First-principles data

formula  symmetry  system  functional  remark  result  expt.
HoIr2  Fd-3m  -  BEEF-vdW  -  formation energy -0.83 eV per atom  -
double perovskite Ba2MgWO6  Fm-3m  -  DFT (PBEsol)  the highest of several  LO phonon at Γ 703 cm⁻¹  -
AlN  F-43m  -  OFR2  -  lattice constant a 4.380 Å  a = 4.38 Å (zincblende, 298 K)
zircon-type ytterbium(III) phosphate  -  -  r2SCAN+D3  -  volume 11.5 Å³ per atom  volume 11.52 Å³/atom (diffraction)
galena (lead monosulfide)  -  -  r2SCAN meta-GGA  -  formation energy -0.67 eV per atom  formation enthalpy -100.4 kJ/mol, or -0.5203 eV/atom (298 K)
Ca12Al14O33  I-4  -  RPBE  -  formation energy -2.87 eV per atom  Ca12Al14O33 (I-43d): formation enthalpy -19414 kJ/mol (298 K)
spherocobaltite (cobaltous carbonate)  -  -  HSEsol  -  isotropic shear modulus 66.1 GPa; isotropic Young's modulus 172 GPa; isotropic Poisson's ratio 0.299; elastic constant C11 286 GPa; elastic constant C12 119 GPa; elastic constant C13 89.2 GPa  -
beta-NaFeO2-type lithium gallium disulfide  -  using the r²SCAN-relaxed structure  LC-ωPBE  -  calculated least direct gap 9.28 eV  band gap 4.15 eV
C15 YFe2  Fd-3m  -  r2SCAN meta-GGA  -  lattice constant a 7.351 Å  a = 7.356 Å (MgCu2 type)
Th2S3  Pnma  -  DFT (PBE)  -  lattice constant a 10.876 Å; lattice constant b 3.932 Å; lattice constant c 10.933 Å  a = 10.99, b = 3.96, c = 10.85 Å (diffraction, on the paper's own axes)
gadolinium ferrite (GdFeO3)  Pnma  -  r2SCAN+D3  the highest polar mode's  TO phonon at Γ 542 cm⁻¹  -
dolomite CaMg(CO3)2  R-3  -  vdW-DF3-opt2  -  volume 10.7 Å³ per atom  volume 10.67 Å³/atom (297 K, diffraction)
zincblende indium monophosphide  -  -  PBE0  -  highest phonon at Γ with LO-TO splitting 347 cm⁻¹; LO phonon at Γ 347 cm⁻¹  zone-centre LO phonon 345 cm⁻¹ (zincblende)
niobium(V) iodide (NbI5)  P-1  lattice parameters and atomic positions from r2SCAN+rVV10  G0W0@PBE  -  calculated band gap 1.52 eV  NbI5 (phase not stated): band gap 1.0 eV
geversite (platinum diantimonide)  -  -  LAK  -  volume 24.3 Å³ per atom  volume 22.28 Å³/atom (diffraction)
zinc-blende AlP  F-43m  -  SCAN  -  volume 20.4 Å³ per atom  -
lithium caesium sulphate (CsLiSO4)  Pnma  -  rev-vdW-DF2  -  volume 16.1 Å³ per atom  volume 16.25 Å³/atom (diffraction)
B1 calcium monotelluride  -  -  optB88-vdW  -  isotropic shear modulus 25.9 GPa; isotropic Young's modulus 63.8 GPa; isotropic Poisson's ratio 0.233; elastic constant C11 91.9 GPa; elastic constant C12 13.8 GPa; elastic constant C13 13.8 GPa  -
natisite-type Li2TiGeO5  -  -  r2SCAN+D4  -  volume 10.6 Å³ per atom  -
half-Heusler TiNiSn  F-43m  -  B3LYP  -  lattice constant a 5.954 Å  a = 5.939 Å (powder XRD)
spinel trigermanium tetranitride  -  -  vdW-DF-cx  -  lattice constant a 8.243 Å  a = 8.213 Å (powder, X-ray diffraction)
Heusler Mn2VGa  -  -  vdW-DF3-opt2  -  volume 12.0 Å³ per atom  volume 14.15 Å³/atom (diffraction)
calcite-type VBO3  R-3c  -  RPBE  -  net magnetic moment 0.40 μB per atom  net moment 0.362 μB/atom (from static magnetisation)
Heusler Ni2NbGa  Fm-3m  -  HSEsol  -  volume 12.7 Å³ per atom  -
D03 trimanganese silicide  -  -  r2SCAN0  -  lattice constant a 6.241 Å  a = 5.722 Å (DO3)
PdH  Fm-3m  -  r2SCAN0  -  volume 8.5 Å³ per atom  volume 8.52 Å³/atom (diffraction)
α-hexaboron monoxide  -  -  r2SCAN+rVV10  -  elastic constant C33 485 GPa; elastic constant C44 187 GPa; elastic constant C66 244 GPa  -
Ba2GdInSe5  Cmc21  -  PBE+D3  -  volume 29.4 Å³ per atom  volume 29.57 Å³/atom (153 K, diffraction)
MnGeP2  I-42d  on the r2SCAN structure  HSE06 hybrid DFT  -  calculated least direct gap 2.34 eV  -
rutile manganous fluoride  P4_2/mnm  -  BLYP  -  highest phonon at Γ with LO-TO splitting 440 cm⁻¹  -
neodymium zirconium oxide (Nd2Zr2O7)  Fd-3m  -  PBE+D3  -  longitudinal speed of sound 6.73 km/s; transverse speed of sound 3.76 km/s; Debye temperature 518 K  Debye temperature 514 K (pyrochlore, powder, calorimetric, heat capacity)
FeSi-type osmium monosilicide  -  -  MACE-MPA-0 (a learned potential that was trained on PBE), at its own relaxed structure and not DFT's  -  volume 13.4 Å³ per atom  volume 13.22 Å³/atom (diffraction)